Calculated properties

FeN4 (iron tetranitride) (space group P-1, #2), (110) surface, film 5.3 angstroms in thickness by r²SCAN → calculated band gap 0.00 eV
Fe5Sn (space group P-3m1) by HSE → calculated band gap 0.00 eV
As6OsRu8 (space group R-3, #148) by r²SCAN → calculated band gap 0.00 eV
LaCuAlSi2 (space group I-4m2), (100) surface, 6.1 Å film by HSE → calculated band gap 0.00 eV
In4TaNb3O16 (space group C2) by GGA-PBEsol → calculated band gap 3.13 eV
Mo3V, (010) surface slab, ~9 Å thick ({110} of the parent cubic lattice), outermost V replaced by Ti by HSE → calculated band gap 0.00 eV
FGaS (space group Pnnm, #58), 2D slab, 2-layer stack by HISS → calculated band gap 5.51 eV
Pd2ScTi (space group P4/mmm, #123), (110) surface, film 8.9 angstroms in thickness by HSE → calculated band gap 0.00 eV
PdTa5W4 (space group P4/mmm, #123), (101) surface, film 12.7 angstroms in thickness by HSE → calculated band gap 0.00 eV
Mg2PRu2 (space group P4/mbm, #127), (100) surface, film 9.0 angstroms in thickness by HSE → calculated band gap 0.00 eV
I5LiNa4 (space group Immm, #71), (010) surface, film 12.7 angstroms in thickness by HSE → calculated band gap 4.74 eV
Ca2H4Pd (space group I4/mmm, #139), (100) surface, film 8.8 angstroms in thickness by MGGAC → calculated band gap 0.00 eV
InPtZr (space group F-43m, #216) by HSE → calculated band gap 0.00 eV
ZrRh8Sb2 (space group Immm), (001) surface, 6.1 Å film by SG4 → calculated band gap 0.00 eV
As2Ga3In2N3 (space group Cm, #8), (010) surface, film 7.2 angstroms in thickness by GGA-PBEsol → calculated band gap 0.87 eV
Rh2Ta (space group Pnma, #62), (001) surface, film 4.1 angstroms in thickness by HSE → calculated band gap 0.00 eV
HfCuZn (space group P-6m2), (11-20) surface, 12.8 Å film by r2SCAN+SOC → calculated band gap 0.00 eV
Ga3Al2SbN3As3 (space group P31m) by HSEsol (remark: doubtful: the cells may differ in a second way, such as a distortion that only some of them made, so their differences needn't come from the stated change) → calculated band gap 0.00 eV
Au2RhSc (space group I4/mmm, #139), (100) surface, film 9.7 angstroms in thickness by HSE12 → calculated band gap 0.00 eV
Au2Ag7Ga2 (space group C2/m), (110) surface, 4.6 Å film by HSE → calculated band gap 0.00 eV
Mg2Cd2S3Te (space group R3m) by optB88-vdW → calculated band gap 0.60 eV
As2Ga2InSb (space group I-4m2, #119), (100) surface, film 10.5 angstroms in thickness by HSE12 → calculated band gap 1.28 eV
Hf5N5Ti (space group C2/m, #12), (100) surface, film 9.4 angstroms in thickness by r²SCAN → calculated band gap 0.00 eV
GeS3Sn (space group P2_1/c, #14), 2D slab, layer number N = 1 by HSE06@PBE → calculated band gap 2.69 eV [measured: bulk GeS3Sn (P21/c): band gap = 2.23 eV]